half-Heusler ScNiSb in F$\bar{4}$3m, cubic, uniaxially strained by -1.2% along [001]
functional: WC
energy relative to the unstrained cell: 1.786 meV/atom
uniaxial stress, positive in tension: -2.458 GPa

hexagonal indium(I) iodide in P6$_3$/mmc, hexagonal
functional: PBEsol
density: 5.087 g/cm³
mean distance to the nearest neighbour: 3.415 Å
lattice constant a: 4.632 Å
lattice constant c: 8.493 Å
mean distance from the In site to its 6 nearest neighbours: 3.415 Å
measured: InI (Cmcm): density 5.32 g/cm³

wurtzite CuI in P63mc
functional: PET-OMAD-S (machine-learned potential)
shear modulus (Hill average): 15.65 GPa
Young's modulus (Hill average): 42.39 GPa
elastic constant C11: 69.45 GPa
elastic constant C12: 39.13 GPa
elastic constant C13: 34.18 GPa
elastic constant C33: 83.31 GPa

silicon, pressurized to 8 GPa
functional: PBEsol
lattice constant a: 5.301 Å
density: 2.504 g/cm³
mean distance to the nearest neighbour: 2.296 Å
shortest distance from Si to its first shell of neighbours: 2.296 Å
longest distance from Si to its first shell of neighbours: 2.296 Å
change in volume: -7.046 %
measured: Si (diamond type, Fd-3m) at ambient pressure: density 2.33 g/cm³; Si (diamond, Fd-3m) at ambient pressure: a = 5.429 Å (298 K)

CsRb2I3 in P-3m1
functional: PET-OMAD-S (machine-learned potential)
volume: 43 Å³/atom

AlB2-type scandium diboride, biaxial ε$_∥$ = +1.6%, (10$\bar{1}$0) plane
functional: r²SCAN
phonon-limited resistivity at 300 K: 10 μΩ cm
measured: unstrained ScB2 (P6/mmm): resistivity 55 μΩ cm (293 K, approximate, read from a figure)

HfNbN2 in P-6m2
functional: PBEsol
phonon-limited resistivity at 300 K: 24 μΩ cm

cubic gold nickel silicide AuNi$_2$Si in Fm$\bar{3}$m, cubic
functional: r²SCAN+rVV10
density of states within about 0.2 eV of the Fermi level: 0.482 states/eV per atom
mean Fermi velocity: 6.975 10⁵ m/s

HfTaC in P3m1, on the lattice of HfMoC
functional: PBEsol
resistivity times mean free path, ρλ (in the basal plane): 7.973 10⁻¹⁶ Ω m²
resistivity times mean free path, ρλ (along c): 9.088 10⁻¹⁶ Ω m²

trigonal tantalum tungsten carbide TaWC in P3m1, trigonal
functional: r²SCAN
remark: without LO-TO splitting
highest zone-center phonon frequency: 662 cm-1

cadmium telluride, biaxial ε$_∥$ = +2.4%, (001) plane
functional: Stillinger-Weber (force field)
volume: 35 Å³/atom
measured: unstrained CdTe (F-43m): volume 34.01 Å³/atom (diffraction)

Ba2NCl in R-3m
functional: PET-OMAD-S (machine-learned potential)
formation energy: -1.4 eV/atom

tetragonal scandium gallium aluminum nitride ScGaAl$_2$N$_4$ in I$\bar{4}$, tetragonal
functional: PET-OMat-S (machine-learned potential)
remark: without LO-TO splitting
highest zone-center phonon frequency: 662 cm-1

MgZnTe2 in P-4m2
functional: PBEsol
hole mass (harmonic mean over directions): 0.280 m_e

K2CaC2O6 in R-3m
functional: MACE-MPA-0 (machine-learned potential)
formation energy: -2.2 eV/atom

NaCl-type cesium iodide
functional: GW (G₀W₀@PBE)
calculated band gap: 6.2 eV
measured: CsI (B2 (CsCl-type), Pm-3m): band gap 6.3 eV

NaCl-type barium sulfide, biaxial ε$_∥$ = -0.8%, (110) plane
functional: PBEsol
volume: 32 Å³/atom
measured: unstrained BaS (Fm-3m): volume 32.58 Å³/atom (diffraction)

hexagonal SiSn in P6$_3$mc, hexagonal, (0001)-plane biaxial strain: +2.25%, cell clamped out of plane
functional: PBE0
calculated band gap: 1.2 eV

tetragonal AlBN$_2$ in P$\bar{4}$m2, tetragonal
functional: PET-OMAD-S (machine-learned potential)
shear modulus (Hill average): 165.2 GPa
Young's modulus (Hill average): 409.5 GPa
highest zone-centre vibration of the computed cell: 919.7 cm⁻¹
Poisson's ratio (Hill average): 0.239
longitudinal speed of sound in a polycrystal: 11.93 km/s
transverse speed of sound in a polycrystal: 6.984 km/s

SnGeO4 in I41md
functional: rigid-ion Morse (force field)
volume: 11 Å³/atom

tetragonal K$_2$IBr in P4/mmm, tetragonal
functional: PBEsol
transverse speed of sound in a polycrystal: 1.517 km/s
elastic Debye temperature: 147.8 K

antifluorite dirhodium phosphide
functional: PBE
volume: 14 Å³/atom
measured: volume 13.90 Å³/atom (diffraction)

wurtzite beryllium telluride
functional: PBEsol
bulk modulus: 60 GPa
measured: BeTe (zinc blende (B3), F-43m): bulk modulus 66.8 GPa (powder, 300 K)

orthorhombic titanium dioxide in Pnma, orthorhombic
functional: MACE-MPA-0+D3(BJ) (machine-learned potential)
volume: 17 Å³/atom
measured: TiO2 (P42/mnm): volume 10.41 Å³/atom (diffraction)